With MACE-MPA-0 (machine-learned potential), we obtain for Rh2CdIn3 in Fmmm a cell volume per atom of 21.7 A^3/atom.
Calculations on MgHfPtZn in F-43m (-1.5% biaxial strain in the (001) plane) with optB86b-vdW yield a cell volume per atom of 16.8 A^3/atom.
Calculations on SrHfP2 in R-3m with MS2 yield a cell volume per atom of 22.5 A^3/atom.
Calculations on Al₂C₂Sr in P3̄m1 (+1% biaxial strain in the (0001) plane) with DFT-PBEsol yield a cell volume per atom of 14.1 A^3/atom.
Calculations on orthorhombic Ba₂In₂O₅ with PET-MAD-S 1.6 (machine-learned potential) yield a cell volume per atom of 17.0 A^3/atom. Experiment gives it a volume of 16.97 Å³/atom (diffraction).
With DFT (LDA), we obtain for NaAsTe2 in R3m a cell volume per atom of 27.2 A^3/atom.
With hybrid DFT (HSE06), we obtain for ordered AlP₀.₇₅Sb₀.₂₅ in Pmm2 a cell volume per atom of 22.4 A^3/atom.
With PET-MAD-S 1.6 (machine-learned potential), we obtain for AsGaMg₂N₄ in Pmn2₁ a cell volume per atom of 11.8 A^3/atom.
Calculations on HfVB4 in Pmma (2 + 2 superlattice) with DFT (r2SCAN) yield a cell volume per atom of 8.9 A^3/atom.
Calculations on At₃Ga in C2/m with DFT (LDA) yield a cell volume per atom of 37.4 A^3/atom.
Calculations on IrRh2Pt in I4/mmm with r²SCAN+SOC yield a cell volume per atom of 14.2 A^3/atom.
With hybrid DFT (HSE06), we obtain for AlRh₂Ta in P4/mmm a cell volume per atom of 14.3 A^3/atom.
Calculations on Er₂InLa in P4/mmm with MACE-MPA-0 (machine-learned potential) yield a cell volume per atom of 29.9 A^3/atom.
Calculations on Li2Mg2TlGaO6 in C2 with DFT (r2SCAN) yield a cell volume per atom of 9.9 A^3/atom.
With AM05, we obtain for hexagonal PtSn a cell volume per atom of 20.0 A^3/atom. Measurements on it find a volume of 19.78 Å³/atom (diffraction).
Calculations on BaLiBSe3 in C2/m (at 6 GPa) with r²SCAN+D3(BJ)-ATM yield a cell volume per atom of 21.5 A^3/atom.
Calculations on ordered Hf₀.₂Zr₀.₈ in Immm (+2% biaxial strain in the (010) plane) with TM yield a cell volume per atom of 23.2 A^3/atom.
Calculations on MgSnO3 in P21/m (-2.4% uniaxial strain along [010]) with rigid-ion Morse (force field) yield a cell volume per atom of 12.9 A^3/atom.
Calculations on O₂W in R3m with rVV10 yield a cell volume per atom of 11.7 A^3/atom. When O2W (P21/c) is measured, the volume is 11.09 Å³/atom (diffraction).
With DFT (r2SCAN), we obtain for FeInMn₂ in F4̄3m (remark: not the ground state) a cell volume per atom of 15.6 A^3/atom.
Calculations on NiV₄Zn in P4/mmm with hybrid DFT (HSE06) yield a cell volume per atom of 12.7 A^3/atom.
With r²SCAN+rVV10, we obtain for O₃ReZn in R3̄ a cell volume per atom of 10.2 A^3/atom.
With hybrid DFT (HSE06), we obtain for Sr2CuPdAl6 in Amm2 a cell volume per atom of 20.7 A^3/atom.
Calculations on AsCaNa in F4̄3m with DFT-PBEsol yield a cell volume per atom of 27.1 A^3/atom.